Calculated properties

Q: What does PBEsol give for ZnSiN2 (P3m1)?
A: The volume is 10 Å³ per atom.

Q: What does r²SCAN give for Mg6Si2N (Fm-3m)?
A: The volume is 17 Å³ per atom.

Q: What does PBEsol give for LiIO3 (P63)?
A: The volume is 13 Å³ per atom.
When it is measured, the volume is 13.44 Å³/atom (diffraction).

Q: What does LDA give for cubic Zr₆AgIn (Pm3̄)?
A: The volume is 20 Å³ per atom.

Task: estimate the HSE06 result for tetragonal CaAgMgSi₂ (I4̄m2).
Answer: volume 20 Å³ per atom

Task: estimate the OFR2 result for tetragonal TiCoAl₅ (P4/mmm).
Answer: volume 15 Å³ per atom

Q: What does OFR2 give for beta-cristobalite silica (I4̄2d) (+3% equibiaxial strain in (100))?
A: The volume is 16 Å³ per atom.
In the lab, unstrained SiO2 (P3221) shows a volume of 13.03 Å³/atom (diffraction).

Q: What does r²SCAN give for orthorhombic HfTa₂AlC₄ (Pmmm)?
A: The volume is 11 Å³ per atom.

Q: What does MACE-MPA-0 (machine-learned potential) give for orthorhombic cuprous chromite (CuCrO₂) (Cmcm) (remark: doubtful: it relaxed to a cell whose proportions differ from the given one's by over 8%)?
A: The volume is 12 Å³ per atom.
Experiment gives CuCrO2 (R-3m) a volume of 10.91 Å³/atom (diffraction).

Q: What does r²SCAN give for trigonal SrZrP₂O₈ (P3̄)?
A: The volume is 14 Å³ per atom.

Q: What does EAM (force field) give for D019 WCo₃ (uniaxial strain ε = -3% along [0001])?
A: The volume is 12 Å³ per atom.
In the lab, unstrained WCo3 (P63/mmc) shows a volume of 11.69 Å³/atom (diffraction).

Q: What does r²SCAN give for tetragonal VRuNi₂ (P4/mmm)?
A: The volume is 12 Å³ per atom.